Computed values

compound  space group  theory  remark  volume [Å³ per atom]  expt.
CuTeSeCl  P21/c  HSE06+D3  -  26  -
W2CoNi2Si4  Imm2  DFT-r2SCAN  -  14  -
HfAu2Zn  Fm-3m  DFT-PBEsol  -  17  -
Zn3SSe2  Cc  DFT-PBEsol  -  21  -
SbSe2  C2/m  r²SCAN+D3(BJ)  -  27  -
Sc2NbB6  P6/mmm  DFT-r2SCAN  -  10  -
FeCo4Pd3  Pm  PET-OMat-S (machine-learned potential)  -  13  -
V4CrMn  P4/mmm  r²SCAN+rVV10  -  12  -
Cd2Hg4Zn6Te3Se9  Fmm2  DFT-r2SCAN  -  27  -
Ba2AgIn2  C2/m  DFT-PBEsol  -  31  -
ordered ZnS0.5Se0.5  I-42d  HSE12s  -  22  -
AuBi  P63/mmc  r²SCAN+SOC  -  26  -
Au2ZnAl2  Pmmn  PET-MAD-S 1.6 (machine-learned potential)  -  17  -
barium hexafluorohafnate  Cmme  DFT-HSE06  doubtful: two programs disagree under PBEsol  15  -
NbV5W4  P4/mmm  MACE-MPA-0 (machine-learned potential)  -  15  -
Zn2CdBeS2Te2  Pm  DFT-HSE06  -  24  -
Zr2TiIr2RhIn3  Amm2  DFT-PBEsol  -  18  -
Pb2GeBr6  P-31m  r²SCAN+rVV10  -  33  -
AuAgIn  I4mm  MACE-MPA-0 (machine-learned potential)  -  20  -
Mo2CoRh3Cu2  C222  DFT-r2SCAN  -  13  -
RbTl2NbSe4  I-42m  PET-OMat-S (machine-learned potential)  -  34  -
H3SeBr  R3m  PET-MAD-S 1.6+D3(BJ) (machine-learned potential)  doubtful: it relaxed to a cell whose proportions differ from the given one's by over 8%  16  -
Sc3SbTe2  C2/c  SevenNet-l3i5 (machine-learned potential)  -  25  -
L10 NiFe  P4/mmm  DFT-PBEsol  -  11  volume = 11.49 Å³/atom (diffraction)
Ta2PtGe2  C2/m  vdW-DF3-opt2  -  17  -
InAl2NP2  Imm2  DFT-HSE06  -  18  -
Zr3CoSi2  Pnma  DFT-r2SCAN  -  18  -
WPd3  Fmmm  MACE-MPA-0 (machine-learned potential)  -  15  -
Ta2Fe3Ga  P63/mmc  DFT-r2SCAN  -  14  -
magnesium zirconate  R3c  DFT-r2SCAN  -  11  -
La4PoTe3  Pm-3m  BEEF-vdW  -  35  -
AlIn3As4  P-43m  PET-MAD-S 1.6 (machine-learned potential)  -  27  -